First-principles data

PBE0 predicts that cubic Hf₃N₄ (I-43d, No. 220) has a calculated bandgap energy of 2.65 eV. In the lab, it shows a band gap of 1.8 eV (cubic Th3P4 type, nearly direct; spectroscopy combined with theory, soft X-ray spectroscopy). r2SCAN-L predicts that CdI2-type PdTe₂ has a calculated bandgap energy of 0.00 eV. Experiment gives PdTe2 (P-3m1) a band gap of 0 eV (C6, a metal, no gap). PBE0 gives Ba₃Bi₂TeO₉ (P-3c1, No. 165) a calculated bandgap energy of 3.82 eV. r2SCAN0 predicts that LuMnO3 (P63cm) has a calculated bandgap energy of 3.81 eV. When it is measured, the band gap is 1.1 eV (single crystal, onset of optical conductivity). HSEsol predicts that osmium telluride (OsTe₂) (Pa-3, No. 205) has a calculated bandgap energy of 0.48 eV. an optimally tuned hybrid with spin-orbit coupling gives BiCdO₂Cl (P2₁/m, No. 11) (on the r2SCAN+rVV10 structure) a calculated bandgap energy of 4.53 eV. PBEsol-1/2 gives CuP2 (P21/c) (on the r2SCAN structure) a calculated bandgap energy of 1.48 eV. Measurements on CuP2 (P21/c) find a band gap of 1.51 eV (optical absorption edge at room temperature). LAK predicts that potassium telluride (K₂Te) (Fm-3m, No. 225) has a calculated bandgap energy of 2.50 eV. G0W0@r2SCAN gives NaAsS2 (P21/c) (on the r2SCAN structure) a calculated bandgap energy of 2.57 eV. Experiment gives it a band gap of 2.23 eV. r2SCANh predicts that trippkeite (CuAs₂O₄) has a calculated bandgap energy of 2.92 eV. B3LYP gives argyrodite-type Ag₇AsS₆ a calculated bandgap energy of 1.83 eV. AM05 gives BaFe2Se3 (Pnma) a calculated bandgap energy of 0.00 eV. As measured, it has a band gap of 0.25 eV (single crystal, 300 K, optical conductivity onset from reflectivity). r2SCAN meta-GGA gives fergusonite LaNbO₄ (C2/c, No. 15) a calculated bandgap energy of 4.32 eV. In experiments on it, the optical gap is 4.35 eV (from a fit that allows for excitons, at an unstated temperature, by diffuse reflectance, on a powder). r2SCAN meta-GGA predicts that orthorhombic LuFeO₃ has a calculated bandgap energy of 1.67 eV. As measured, it has an optical gap of 2.06 eV (orthorhombic perovskite, powder, direct-transition Tauc fit, UV-vis absorbance). HSE06+D3 gives CdFe₂O₄ spinel ferrite a calculated bandgap energy of 3.38 eV. As measured, it has a band gap of 2.3 eV (n-type electrode). r2SCAN with spin-orbit coupling gives rubidium gold chloride (RbAuCl₄) (C2/c, No. 15) (on the r2SCAN+rVV10 structure) a calculated bandgap energy of 2.09 eV. In experiments on RbAuCl4 (C2/c), the optical gap is 2.37 eV (layered ABX4 type, monoclinic, powder absorption spectroscopy). HSE06 hybrid DFT predicts that KV2O4(IO3)3 (Ima2) has a calculated bandgap energy of 2.93 eV. r2SCANh gives Li₂EuGeS₄ (I-42m, No. 121) (on the r2SCAN structure) a calculated bandgap energy of 1.37 eV. Experiment gives Li2EuGeS4 (I-42m) a band gap of 2.54 eV. r2SCANh gives cristobalite-type BPO4 (I-4) (on the r2SCAN structure) a calculated bandgap energy of 9.23 eV. PBE0 gives tetragonal MgH₂ a calculated bandgap energy of 5.57 eV. B3LYP gives Cs2CdGe3Se8 (P212121) (on the r2SCAN+rVV10 structure) (remark: it relaxed far from the starting structure) a calculated bandgap energy of 2.69 eV. As measured, it has a band gap of 2.49 eV (orthorhombic). r2SCANh predicts that cesium cadmium gold sulfide (CsCdAuS₂) (Cmme, No. 67) (on the r2SCAN+rVV10 structure) has a calculated bandgap energy of 3.16 eV. In experiments on CsCdAuS2 (phase not stated), the band gap is 3.0 eV. rVV10 predicts that Tl₂BiP₂S₇ (C2/c, No. 15) has a calculated bandgap energy of 1.84 eV. an optimally tuned hybrid with spin-orbit coupling gives thallium lead iodide (TlPbI₃) (Cmcm, No. 63) (on the r2SCAN+rVV10 structure) a calculated bandgap energy of 2.51 eV. In the lab, it shows a band gap of 2.23 eV (powder, 295 K, diffuse reflectance). B3LYP predicts that double perovskite Ba₂ZnWO₆ (on the r2SCAN structure) has a calculated bandgap energy of 4.86 eV. an optimally tuned hybrid with spin-orbit coupling gives orthorhombic CsPbBr3 (Pnma) (on the r2SCAN+rVV10 structure) a calculated bandgap energy of 2.37 eV. CAM-B3LYP predicts that perovskite PrScO₃ (on the r2SCAN structure) (remark: 4f levels left out) has a calculated bandgap energy of 9.30 eV. Experiment gives it a band gap of 4.74 eV. BLYP predicts that antifluorite Na₂O has a calculated bandgap energy of 2.03 eV. PBE0 predicts that olivine-type BeAl₂O₄ has a calculated bandgap energy of 9.13 eV. As measured, it has a band gap of 9.0 eV (single crystal, 300 K, estimate from VUV reflection and luminescence excitation spectra). HSE06+D3 gives berthierite (FeSb2S4) (Pnma) (remark: D3 may have made this false) a calculated bandgap energy of 1.86 eV. vdW-DF3-opt2 predicts that B20 MnSi (P2₁3, No. 198) has a calculated bandgap energy of 0.00 eV. Experimentally, it has a band gap of 0 eV (a metal, no gap). r2SCAN+D4 gives cesium cerium cadmium selenide (CsCeCdSe₃) (Cmcm, No. 63) a calculated bandgap energy of 1.10 eV. Measurements on it find a band gap of 2.4 eV (orthorhombic).